Computed values

TiCo₂Al₂ in I4/mmm, Pb_Al defect, 1 in 10; DFT-LDA; density of states within about 0.4 eV of the Fermi level 0.997 states/eV per atom; spin polarisation near the Fermi level -29.13 %; net spin moment of the cell 11.99 μB; largest spin moment on one atom 1.195 μB
SrIrNiZn, (11-20) film, about 8 Å thick; HSE; calculated band gap 0.00 eV
CaPtGa2, (010) film, about 10 Å thick, with Ba for the outermost Ca; optB88-vdW; work function 2.01 eV
KAgSe in P4/nmm; HSEsol; calculated smallest direct gap 1.268 eV
TiTaWRu in P4mm, (110)-oriented surface, 8.9 Å film; HSE (remark: doubtful: it includes the strain energy of another functional's geometry); surface energy 3.14 J/m²
GeSb₂Te₄ in R3m, vanadium replacing Ge, 1 in 4; rVV10; net spin moment of the cell 2.995 μB; largest spin moment on one atom 2.491 μB
Ba₂LaTaO₆ in C2/m, Pb_Ta defect, 1 in 4; MS1 (remark: doubtful: it includes the strain energy of another functional's geometry); substitution energy 9.28 eV
ZnCr2GeO6 in R3; r²SCAN; largest spin moment on one atom 2.615 μB
Zr5TiN6 in P-3m1, neutral N vacancy (site 2 of 3), 36-atom cell, from the pure elements; r²SCAN-L (remark: doubtful: it includes the strain energy of another functional's geometry); defect formation energy 3.11 eV
LaNi₉In₂ in P4/mbm, (100)-oriented surface, 8.2 Å film; GGA-PBEsol; calculated band gap 0.00 eV
FeAl in Imma, (001) surface, 16.3 Å film; GGA-PBEsol; spin polarisation near the Fermi level -38.89 %; largest spin moment on one atom 2.090 μB
CaMgGe in Pnma, P_Ge defect, 1 in 8; DFT-LDA (remark: doubtful: it includes the strain energy of another functional's geometry); substitution energy -0.57 eV
Li2FeAlO4 in Pmn21, neutral O vacancy (site 1 of 3), 32-atom cell; HSE (remark: doubtful); calculated widest gap near the Fermi level 1.262 eV
Pb4S2SeTe in C2/m, (100) surface, 21.1 Å film; r²SCAN; surface energy 0.42 J/m²
Hf₂Zr₄CN₅ in Pmmm, neutral C_N defect (site 2 of 3), 48-atom cell; HSE12s; density of states within about 0.4 eV of the Fermi level 0.265 states/eV per atom
CuCNS in P63mc, Cd substituting for Cu, 1 in 8; HSE; calculated widest gap near the Fermi level 2.075 eV; calculated gap between filled and empty levels 0.000 eV [measured: undoped CuCNS (P63mc): band gap = 3.6 eV]